First-principles data

Experiment gives unstrained V3Se4 (C2/m) a volume of 18.24 Å³/atom (diffraction). DFT-r2SCAN gives triclinic V3Se4 (P-1) (-1.5% [001] uniaxial strain) (remark: doubtful: it relaxed to a cell whose proportions differ from the given one's by over 8%) a volume per atom of 19.5 Å³ per atom.
SevenNet-l3i5 (machine-learned potential) predicts that tetragonal Mg2Co2Si (P4/mbm) has a GH of 33.23 GPa, an E_VRH of 90.09 GPa, a C11 of 153.4 GPa, a C12 of 121.4 GPa, a C13 of 59.18 GPa and a C33 of 158.2 GPa.
DFT-PBEsol gives CdHgSSe (P3m1) an a of 4.237 angstrom, a unit cell dimension c of 6.911 angstrom, a density of 6.552 g/cm³ and a ⟨dNN⟩ of 2.563 angstrom.
DFT-r2SCAN predicts that GdLu5N6 (C2/m) has a volume per atom of 13.6 Å³ per atom.
DFT-HSE06 predicts that monoclinic TlCu3Se2 (C2/m) has a theoretical electronic band gap of 0.93 eV.
DFT-r2SCAN predicts that trigonal Co2PtCu4Al3 (P3m1) has a net magnetization of 0.33 μB/atom.
DFT-r2SCAN gives Ru4Pt3 (Imm2) a near-Fermi-level density of states (DOS, window half-width ≈ 0.2 eV) of 1.013 states/eV per atom.
In experiments on CoGeO3 (C2/c), the ordered moment is 2.86 μB (single crystal, for Co, 3 K, single-crystal neutron diffraction). DFT-r2SCAN predicts that CoGeO3 (R32) (spins ferromagnetic) has a largest on-site spin moment of 2.593 μ_B.
DFT-r2SCAN gives monoclinic ordered Cd0.125Hg0.375Mg0.5S0.25Se0.75 (Cm) (-2% [010] uniaxial strain) a theoretical electronic band gap of 0.64 eV.
rVV10 predicts that monoclinic C5H5ClIN (P21/m) (-2.25% [001] uniaxial strain, lateral dimensions fixed) (remark: doubtful) has a hole effective mass mh* harmonically averaged over directions of 2.704 m₀.
SevenNet-l3i5 (machine-learned potential) predicts that tetragonal MnAu7 (I4/mmm) has an incompressibility of 126 GPa.
PET-OMat-S (machine-learned potential) gives trigonal Zr3VGa2C2 (P-3m1) (remark: without LO-TO splitting) a highest optical phonon frequency at Γ of 594 cm⁻¹.
GFN1-xTB (tight binding) predicts that tetragonal TiPt7 (I4/mmm) (biaxial ε∥ = +1%, (001) plane) has a ΔE vs. the undeformed cell of 0.928 meV atom⁻¹ and an average of the two in-plane principal stresses (tension taken as positive) of 1.333 GPa.
DFT-PBEsol predicts that monoclinic Rh3AgCu4 (Cm) has a near-Fermi-level density of states (DOS, window half-width ≈ 0.2 eV) of 1.148 states/eV per atom.
PET-OMat-S (machine-learned potential) predicts that tetragonal LaPdGeN (P4/nmm) has a lowest zone-center optical phonon frequency (negative if imaginary) of 84.71 cm⁻¹.
MEAM (force field) predicts that MnFe4Co4Ni (P4mm) (+3% uniaxial strain along [110], other dimensions held) has a ΔE vs. the undeformed cell of 7.123 meV atom⁻¹ and a uniaxial stress (+ tensile, − compressive) of 6.458 GPa.